DFT-PBE predicts that TaO2F (P42/mmc) (+3% biaxial strain in the (001) plane) has a cell parameter a of 4.097 angstrom, a lattice constant c of 7.742 angstrom, a crystallographic density Dx of 5.928 g/cm3, a mean nearest-neighbor separation of 1.992 angstrom, a min. O–1NN distance of 1.936 angstrom and a longest O–X distance (X = first-shell neighbor) of 2.048 angstrom.

DFT-PBE predicts that Ba2ZrHfO6 (P4/mmm) has a ΔEf of -3.3 eV atom⁻¹.

DFT (LDA) predicts that WMo3S8 (P-6m2) (-0.75% uniaxial strain along [11-20]) has an orientationally averaged effective hole mass (harmonic average) of 0.736 mₑ.

PET-OMat-S (machine-learned potential) predicts that HfSnO4 (P-4m2) has a V/N of 12 Å^3/atom.

PBE+D3(BJ) predicts that MoAsI (Pnma) (-1% biaxial strain in the (001) plane) has a longest As–X distance (X = first-shell neighbor) of 2.931 angstrom and an out-of-plane strain normal to (001) of 0.520 %.

DFT-PBE predicts that SnSiO4 (P2) (+0.75% uniaxial strain along [010]) has a V/N of 16 Å^3/atom.

GFN1-xTB (tight binding) gives bcc Nb a shear modulus (VRH average) of 35.92 GPa, an isotropic Young's modulus in the Voigt–Reuss–Hill (VRH) scheme of 96.13 GPa, an elastic constant C11 of 140.7 GPa, an elastic constant C12 of 78.10 GPa, an elastic constant C44 of 39.37 GPa and a VRH Poisson's ratio of 0.338. Measurements on it find a shear modulus of 37.5 GPa (bcc, polycrystal, 298 K), a Young's modulus of 103 GPa (bcc, 298 K), a C11 of 250.3 GPa (single crystal, 77 K, ultrasonic pulse-echo), a C12 of 135 GPa (single crystal, 300 K), a C44 of 28 GPa (bcc, single crystal, ultrasonic) and a Poisson's ratio of 0.387 (isotropic mean value).

DFT-PBEsol predicts that MnNi4 (R-3m) has a N(E) within ~0.2 eV of EF of 1.697 states/eV per atom, a spin polarisation of the electronic states near the Fermi level of -37.13 % and a maximum local spin moment of 0.486 Bohr magnetons. When Ni0.8Mn0.2 (alloy) is measured, the ordered moment is 0.98 μB (for Mn, 96 K, in 20 kOe field, neutron diffuse scattering).

PET-OMAD-S (machine-learned potential) gives delta-NbN a shear modulus (VRH average) of 167.6 GPa, an isotropic Young's modulus in the Voigt–Reuss–Hill (VRH) scheme of 433.8 GPa, an elastic constant C11 of 685.7 GPa, an elastic constant C12 of 183.4 GPa, an elastic constant C44 of 127.2 GPa and a VRH Poisson's ratio of 0.294. When NbN (Fm-3m) is measured, the shear modulus is 165 GPa (Voigt average of elastic constants measured by neutron scattering), the Young's modulus is 400 GPa (sound velocity), the C11 is 608 GPa (295 K, neutron scattering), the C12 is 134 GPa (295 K, neutron scattering), the C44 is 117 GPa (295 K, neutron scattering) and the Poisson's ratio is 0.26 (sound velocity).

DFT-PBEsol gives trigonal Te (+0.8% uniaxial strain along [1-100]) a lowest optical phonon frequency at Γ (imaginary shown as negative) of 79.85 1/cm.

DFT-PBEsol predicts that LiAsP3O10H (C2) has a ⟨d⟩ from the As site to its 6 NNs of 2.146 angstrom.

HSEsol gives Mg2GeSiN4 (Pc) (+3% shear strain between [100] and [010]) a calculated smallest direct gap of 5.019 eV.

DFT-r2SCAN predicts that K4ZnP2 (R-3m) (+3% shear strain between [0001] and [1-100]) has an energy relative to the unstrained structure of 0.488 meV/atom and a shearing stress of 0.155 GPa.

SevenNet-l3i5 (machine-learned potential) gives YSc2AlN4 (I4/mmm) (remark: without LO-TO splitting) a highest optical phonon frequency at Γ of 557 1/cm.

DFT-PBEsol predicts that CdZn7S6Te2 (P3m1) has a ΔEf of -0.6 eV atom⁻¹.

PBE+D3 gives wurtzite InAs (P63mc) a lowest optical phonon frequency at Γ (imaginary shown as negative) of 36.66 1/cm.